DFT results

According to SOGGA11, alpha-copper(I) gallium oxide (+2.25% shear strain between [1-100] and [0001]) has a calculated band gap of 0.87 eV. In the lab, unstrained CuGaO2 (R-3m) shows a band gap of 2.55 eV (powder, optical absorption).

At the DFT-HSE06 level, Ca2Ta2O7 (space group Fd-3m) (-1.6% uniaxial strain along [111]) shows a calculated band gap of 3.75 eV.